DFT results

Calculations on Ca2FeRhSn4 (Amm2, No. 38) with r2SCAN yield a net magnetic moment of 0.28 μB/atom.

With r2SCAN, we obtain for Li2NpCl6 (P4_2/mnm, No. 136) a net magnetic moment of 0.00 μB/atom.

Calculations on Cu5F8 (C2/m, No. 12) with r2SCAN+U yield a net magnetic moment of 0.00 μB/atom.

Calculations on Ca3EuPt2Si6 (P6/mmm) with r2SCAN yield a net magnetic moment of 0.00 μB/atom.

With r2SCAN, we obtain for BaReF8 (P4/nmm, No. 129) a net magnetic moment of 0.00 μB/atom.

Calculations on Cu3FeO6 (Cmmm, No. 65) with r2SCAN+U yield a net magnetic moment of 0.00 μB/atom.

Calculations on CePdIn2 (Cmcm, No. 63) with r2SCAN yield a net magnetic moment of 0.33 μB/atom. Experimentally, it has a saturation moment per atom of 0.4 μB (powder, 4.2 K, Faraday balance).

Calculations on La4PdZn (P4/mcc, No. 124) with r2SCAN yield a net magnetic moment of 0.00 μB/atom.

With r2SCAN, we obtain for ZrCu3Al2 (P6/mmm, No. 191) a net magnetic moment of 0.09 μB/atom.

Calculations on NaAmW2O8 (I-4, No. 82) with r2SCAN yield a net magnetic moment of 0.50 μB/atom.

With r2SCAN, we obtain for Na3Cr3GeSe8 (R-3m, No. 166) a net magnetic moment of 0.00 μB/atom.

With r2SCAN, we obtain for Mn6Ga5 (C2/m, No. 12) a net magnetic moment of 0.56 μB/atom.

Calculations on K3Pu2O7 (Cmc2_1, No. 36) with r2SCAN+U yield a net magnetic moment of 0.08 μB/atom.

Calculations on V2FeNiIr2Al2 (P-4m2, No. 115) with r2SCAN yield a net magnetic moment of 0.23 μB/atom.

With r2SCAN, we obtain for Cr2S3 (P-1, No. 2) a net magnetic moment of 0.00 μB/atom.

With r2SCAN, we obtain for Nb6VAl (Cmmm) a net magnetic moment of 0.17 μB/atom.

With r2SCAN, we obtain for CeMgNi2As2 (P-3m1, No. 164) a net magnetic moment of 0.00 μB/atom.

With r2SCAN, we obtain for RbKOs2O8 (I-4m2, No. 119) a net magnetic moment of 0.17 μB/atom.

Calculations on La6Co13Tl (I4/mcm, No. 140) with r2SCAN yield a net magnetic moment of 1.02 μB/atom.

Calculations on Li2MgIrO4 (P2/m, No. 10) with r2SCAN yield a net magnetic moment of 0.12 μB/atom.

Calculations on Li2VBr2Cl2 (Cmmm, No. 65) with r2SCAN+U yield a net magnetic moment of 0.00 μB/atom.

With r2SCAN+U, we obtain for NiCr2TiO6 (R3, No. 146) a net magnetic moment of 0.40 μB/atom.

With r2SCAN+rVV10, we obtain for Cs2KThAt6 (P4/mmm) a net magnetic moment of 0.10 μB/atom.

Calculations on CoNiPd4 (Cmmm, No. 65) with r2SCAN yield a net magnetic moment of 0.71 μB/atom.